Simulation summary

[DFT (r2SCAN)] SiO2 in C2/m: average volume per atom = 19 Å3/atom [experiment: volume = 20.74 Å³/atom (diffraction)]
[r2SCAN+rVV10] Tl2HfSe3 in P21/m: shear modulus = 18 GPa, Young's modulus (Y) = 46 GPa
[the study of adsorption in HSE06+D4 (starting from r2SCAN's structures)] NbNi2Ir in Cmcm, (001) surface: energy of adsorption of CO from the D4-corrected HSE06 hybrid functional = -2.33 eV
[DFT (r2SCAN)] (110) Co4Ni5 surface in I4/mmm: specific surface energy = 2.5 J m-2
[hybrid DFT (HSE06)] AgCuZnSnTe4 in I-4: computed min. direct gap = 0.41 eV, computed Eg (with SOC) = 0.17 eV
[DFT (r2SCAN)] Mo2Be3B2 in Cmmm, (130) surface: specific surface energy = 2.1 J m-2
[r2SCAN+rVV10] TlVO3 in Pbcm: shear modulus = 9 GPa, Young's modulus (Y) = 26 GPa
[r2SCAN+rVV10] Hg2Mo2TeO9 in P21/c: bulk modulus B0 = 55 GPa
[hybrid DFT (HSE06)] Ba3Ta4O12F2 in R-3m: computed Eg = 4.8 eV
[hybrid DFT (HSE06)] Zn2BeO3 in Imm2: computed Eg = 3.6 eV
[r2SCAN+rVV10] LiZn2GaSe4 in I-42m: E_form = -0.9 eV/atom
[derived from HSE06, and from the study of self-trapping (r2SCAN+rVV10, with the carrier's self-interaction removed), with any spin-orbit correction] La2O(CN2)2 in C2/c: computed Eg (incl. any SOC shift) − STH level depth = 3.44 eV
[DFT (r2SCAN)] (011) TiOF surface in P21/c: NH3 adsorption energy ΔE_ads in the molecular state from r2SCAN = -1.21 eV
[r2SCAN+rVV10] Ca4Ta6O19 in I23: average volume per atom = 14 Å3/atom
[DFT (r2SCAN)] Ba7ZnW8O32 in P1: shear modulus = 23 GPa, Young's modulus (Y) = 60 GPa
[r2SCAN+rVV10] Cu2CdSiTe2S2 in C2: shear modulus = 26 GPa, Young's modulus (Y) = 70 GPa
[hybrid DFT (HSE06)] Mg2Ga2Se3S2 in P-3m1: computed Eg = 1.6 eV
[r2SCAN+rVV10] Ho3AlC3 in Pmma: density ρ = 7.63 g/cm^3, energy relative to competing phases = -1 meV per atom, DOS at EF = 0.27 per eV per atom
[r2SCAN+rVV10] ZnTiNb2O8 in C2/c: E_form = -2.9 eV/atom
[DFT (r2SCAN)] YHf4N6 in Cmcm: average volume per atom = 12 Å3/atom
[DFT (r2SCAN)] Sm2RuOs3 in P63/mmc: average volume per atom = 18 Å3/atom
[DFT (r2SCAN)] PbMg15Nb32O96 in C2: magnetic moment = 0.0 μB/atom
[DFT (r2SCAN)] (001) YCoSi surface in P4/nmm: WF = 2.5 eV
[r2SCAN+rVV10] Cs2MgBr4 in I4/mmm: density ρ = 4.03 g/cm^3, energy relative to competing phases = 14 meV per atom, cohesive energy per atom = 3.27 eV/atom
[the study of adsorption in HSE06+D4 (starting from r2SCAN's structures)] (131) MgHf5N6 surface in C2/m: energy change on hydrogen adsorption using the HSE06 hybrid functional with Grimme's D4 dispersion = -0.68 eV, energy change on sulfur adsorption using the HSE06 hybrid functional with Grimme's D4 dispersion = -2.08 eV, HSE06+D4 adsorption energy difference (H minus S) = 1.40 eV
[DFT (r2SCAN)] Cu48Sn15Sb in Fmm2: density ρ = 9.13 g/cm^3, energy relative to competing phases = 33 meV per atom, cohesive energy per atom = 3.69 eV/atom, DOS at EF = 0.24 per eV per atom
[r2SCANh] Cd7ZnTe8 in F-43m: computed Eg = 1.7 eV
[DFT (r2SCAN)] ScGaO3 in P63cm: E_form = -3.0 eV/atom
[DFT (r2SCAN)] (021) MgPt3O6 surface in Cmmm: ΔE_ads (molecularly adsorbed H2O, this calculation's functional) = -1.15 eV
[an optimally tuned hybrid with spin-orbit coupling] AgHg2BS4 in Pmn21: computed Eg = 1.8 eV
[DFT (r2SCAN)] CoPt5 in Cmmm: magnetic moment = 0.6 μB/atom
[r2SCAN, averaged at 300 K, over all directions] Tl3TaSe4 in I-43m: average hole effective mass = 0.95 m_0